First-principles data

Compound  Symmetry  Case  Method  Remark  Result  experiment
CoMnP₄  P2/m  same cell size and shape as MnRuP₄  DFT (r2SCAN)  -  DOS within ~0.2 eV of EF 0.175 states/eV per atom; electron spin polarization in an energy window around EF -51.12 %; largest on-site spin moment 0.821 μ_B  -
AgRhS₄Sn  Imma  -  DFT (r2SCAN)  -  lowest Γ-point phonon frequency excluding acoustic modes (imaginary reported as negative) 74.81 cm-1; lattice thermal conductivity (κxx + κyy + κzz)/3 at 300 K 4.288 W/mK; directionally averaged lattice thermal conductivity at 300 K without isotope scattering 4.326 W/mK  -
Al₅Rh₄Ti  P4/mmm  -  PET-OMat-S (machine-learned potential)  -  lowest Γ-point phonon frequency excluding acoustic modes (imaginary reported as negative) 72.31 cm-1  -
CdHgSe₄Zn₂  P3m1  -  Stillinger-Weber (force field)  without LO-TO splitting  highest-frequency Γ mode without LO–TO splitting 321 cm-1  -
AsNb  I4₁md  -2% (110) biaxial strain  CHGNet 0.3.0 (machine-learned potential)  -  E_strain 7.033 meV atom⁻¹; mean in-plane stress (negative in compression) -3.353 GPa  -
CoF₆Pt  R3̄  -0.8% (101̄0) biaxial strain  DFT (PBEsol)  -  V/N 12 Å³/atom  unstrained CoF6Pt (R-3): volume = 12.46 Å³/atom (diffraction)
F₆NO₂P  Cmmm  under 1 GPa  mBJ  -  calculated VBM–CBM gap 4.3 eV  -
Cd₂Mg₂STe₅Zn₂  C2  -  DFT (r2SCAN)  -  average distance from the Te site to its 4 nearest neighbors 2.762 Å  -
Ga4Se3STe2  Cm  -  WC  -  calculated VBM–CBM gap 1.7 eV  -
Sr2AlNbO6  Fm-3m  -  hybrid DFT (HSE06)  -  median energy of optical excitations 10.92 eV  -
Y2IrIn  P4/mmm  -  r2SCAN+rVV10+SOC  -  DOS within ~0.2 eV of EF 0.547 states/eV per atom  -
O₄PbW  I4₁/a  same cell size and shape as CaWO₄  DFT (PBEsol)  without LO-TO splitting  highest-frequency Γ mode without LO–TO splitting 919 cm-1  unstrained O4PbW (scheelite, I41/a): highest zone-centre phonon = 905 cm⁻¹ (single crystal, Raman, Ag mode)
Se₄Sn₂Te₂Ti  C2/m  under 6 GPa  DFT-LDA  -  lowest Γ-point phonon frequency excluding acoustic modes (imaginary reported as negative) 45.69 cm-1  -
BiGe₂SbSe₅  Cm  -1% strain applied along the [100] axis  DFT (PBEsol)  doubtful: the gap is so narrow that the bands may be crossed or inverted  calculated Eg^dir 0.231 eV  -
Ca₂S₃Sn  P3̄m1  -  DFT (PBEsol)  -  length of lattice vector a 4.012 Å; lattice parameter c 9.953 Å; density ρ 3.531 g/cm^3; avg. NN distance rNN 2.836 Å  -
Li₃Pb  Fm3̄m  under 3 GPa  HSEsol  without LO-TO splitting  highest-frequency Γ mode without LO–TO splitting 386 cm-1  -